First-principles data

r2SCAN+U with independent particles and HSE06's gap, at 589 nm run on monoclinic LiMnF4 in P21/c, gap: HSE06, wavelength: 589, thickness: 500 finished: refractive index at 589 nm (for photon energies below the direct gap) = 1.59, birefringence Δn at 589 nm for a photon energy below the direct gap = 0.065
PBEsol, harmonic run on rhombohedral KPtGa2 in R-3m, element: K finished: softest optical mode frequency at q = 0 in GGA-PBEsol (negative if unstable) = 70 1/cm, highest Γ-point phonon frequency without LO-TO splitting (PBEsol) = 206 1/cm, PBEsol-calculated frequency of the lowest-lying cell-doubling phonon (negative for an unstable mode) = 23 1/cm, PBEsol minimum phonon frequency ω_min (negative if imaginary, otherwise set to 0) = 0 1/cm, PBEsol highest phonon frequency ω_max = 233 1/cm, mean vibrational frequency calculated with the PBEsol functional = 123 1/cm
r2SCAN+rVV10 run on trigonal V2Be2CN2 in P-3m1 finished: formation enthalpy = -0.94 eV atom⁻¹
GGA-PBE run on tetragonal Sc2Ni in I4/mcm finished: V/N = 19.2 Å³/atom
GGA-PBE run on hexagonal HfRuP finished: total magnetic moment per atom = 0.00 μ_B/atom
HSEsol run on orthorhombic diindium tritelluride in Imm2 finished: formation enthalpy = -0.40 eV atom⁻¹ [experimental value: In2Te3 (F-43m): formation enthalpy -191.6 kJ/mol (298.15 K)]
r²SCAN run on TiPd2Al3 in P4/mmm finished: V/N = 14.8 Å³/atom
r2SCAN+rVV10 run on monoclinic CsLa2I5 in C2/m finished: V/N = 41.6 Å³/atom
the RPA on formation and cohesion (on PBEsol's orbitals) run on orthorhombic lithium gallium oxide in Pna21 finished: RPA formation energy = -2.23 eV atom⁻¹, cohesive energy in the random-phase approximation = 4.46 eV atom⁻¹
r²SCAN run on monoclinic GdAgCuI5 in P21 finished: total magnetic moment per atom = 0.88 μ_B/atom
r²SCAN run on La4Cu4O9 in R3m (remark: the magnetic order is undecided) finished: total magnetic moment per atom = 0.12 μ_B/atom
r²SCAN run on K2AuSb in Cmcm finished: density ρ = 4.86 g cm⁻³, E_hull (compound itself excluded from the hull) = -42 meV per atom, crystal binding energy relative to isolated atoms = 2.54 eV atom⁻¹
r²SCAN run on cubic W6Ni16Si7 in Fm-3m finished: total magnetic moment per atom = 0.00 μ_B/atom
r²SCAN run on orthorhombic CsCuO2 in Cmcm finished: calculated VBM–CBM gap = 1.24 eV
r²SCAN run on orthorhombic HfOsB2 in Pnma finished: formation enthalpy = -0.72 eV atom⁻¹
GGA-PBE run on monoclinic LaScAl2O6 in C2/c finished: total magnetic moment per atom = 0.00 μ_B/atom
r²SCAN run on tetragonal CrFeNi2 in P42/mmc (remark: the magnetic order is undecided) finished: highest magnetic moment on any atom = 3.01 μB, saturation magnetisation μ_0M_s = 0.10 T, absolute spin polarisation at the Fermi level = 58 %
GGA-PBE run on Zr3Si2B4 in Immm finished: formation enthalpy = -0.71 eV atom⁻¹
r²SCAN run on rock-salt NaF in Fm-3m finished: calculated smallest valence-to-conduction band separation at the same k-point = 7.28 eV [experimental value: band gap 11.5 eV]
r²SCAN run on Na4Mn4P3N in P4mm finished: density ρ = 3.28 g cm⁻³, E_hull (compound itself excluded from the hull) = 49 meV per atom, crystal binding energy relative to isolated atoms = 3.28 eV atom⁻¹
r²SCAN run on monoclinic LiY4RhSi4 in P21/m finished: density ρ = 4.79 g cm⁻³, E_hull (compound itself excluded from the hull) = 33 meV per atom, crystal binding energy relative to isolated atoms = 5.08 eV atom⁻¹, DOS(EF) = 0.44 per eV per atom
r²SCAN run on rhombohedral Li5PbSn in R3m finished: bulk modulus B0 = 29 GPa
GGA-PBE run on CuZnBeBS4 in I-4, no spin finished: modulus of rigidity = 53 GPa, modulus of elasticity in tension = 134 GPa
GGA-PBE run on rhombohedral CaCeS2 in R-3m finished: bulk modulus B0 = 64 GPa